[optPBE-vdW] Zn4In3HgAl4 (space group I4mm): formation energy per atom = 0.05 eV atom⁻¹
[MACE-MPA-0 (machine-learned potential)] titanium zinc germanide Ti2ZnGe (space group #139): formation energy per atom = -0.42 eV atom⁻¹
[r2SCAN] GeNNiSr (space group #129): formation energy per atom = -0.66 eV atom⁻¹
[PBEsol+D3(BJ)] Sr4Se2BrCl3 (space group Cm) (remark: doubtful: it includes the strain energy of another functional's geometry): formation energy per atom = -2.37 eV atom⁻¹
[r2SCAN+rVV10] intermetallic MnIrPtAl (space group #216): formation energy per atom = -0.80 eV atom⁻¹
[PET-OMAD-S (machine-learned potential)] S2Se4TiZr2 (space group #12) (remark: doubtful: it includes the strain energy of another functional's geometry): formation energy per atom = -1.34 eV atom⁻¹
[SevenNet-l3i5 (machine-learned potential)] vanadium iridium silicide V2Ir3Si (space group #123): formation energy per atom = -0.53 eV atom⁻¹
[OFR2] Cu2HgSe4Si (space group #121): formation energy per atom = -0.31 eV atom⁻¹
[HSE06] yttrium copper germanide YCu3Ge (space group #99): formation energy per atom = -0.35 eV atom⁻¹
[r2SCAN] intermetallic Nb2IrRh (space group #123): formation energy per atom = -0.52 eV atom⁻¹
[HSE06] Ge2Si2TaZr (space group #12) (remark: doubtful: it includes the strain energy of another functional's geometry): formation energy per atom = -0.29 eV atom⁻¹
[HSE06] osmium silicide OsSi2 (space group #123): formation energy per atom = -0.29 eV atom⁻¹; vs experiment: OsSi2 (Cmce): formation enthalpy -24.6 kcal/mol (298 K)
[r2SCAN] KLiHgSe2 (space group I-4m2): formation energy per atom = -1.01 eV atom⁻¹
[LDA] B2CaO6Si (space group #148) (remark: doubtful: it includes the strain energy of another functional's geometry): formation energy per atom = -3.10 eV atom⁻¹
[r2SCAN] intermetallic HfTiW (space group #74): formation energy per atom = 0.02 eV atom⁻¹
[LDA] lead magnesium sulfide Pb3MgS4 (space group #166): formation energy per atom = -0.91 eV atom⁻¹
[LDA] C4GeSn5 (space group #8): formation energy per atom = 0.81 eV atom⁻¹
[PBEsol] PMCA Cu2S4SnZn: formation energy per atom = -0.49 eV atom⁻¹; vs experiment: Cu2S4SnZn (I-4): formation enthalpy -468 kJ/mol, or -0.606 eV per atom (at 298 K, by reaction calorimetry from simple sulphides)
[MACE-MPA-0 (machine-learned potential)] strontium antimonide SrSb3 (space group #12): formation energy per atom = -0.44 eV atom⁻¹
[HSE06] Rb4GaBr5 (space group I4): formation energy per atom = -1.66 eV atom⁻¹
[PET-MAD-S 1.6 (machine-learned potential)] Na2PbGeTe4 (space group I-42m): formation energy per atom = -0.60 eV atom⁻¹
[HSE06] intermetallic AlHfPtPd (space group #216) (remark: doubtful: it includes the strain energy of another functional's geometry): formation energy per atom = -1.10 eV atom⁻¹
[rev-vdW-DF2] C2HfN2Ti3 (space group #47) (remark: doubtful: it includes the strain energy of another functional's geometry): formation energy per atom = -1.53 eV atom⁻¹
[LDA] In5P2Sb3 (space group R3m) (remark: doubtful: it includes the strain energy of another functional's geometry): formation energy per atom = -0.09 eV atom⁻¹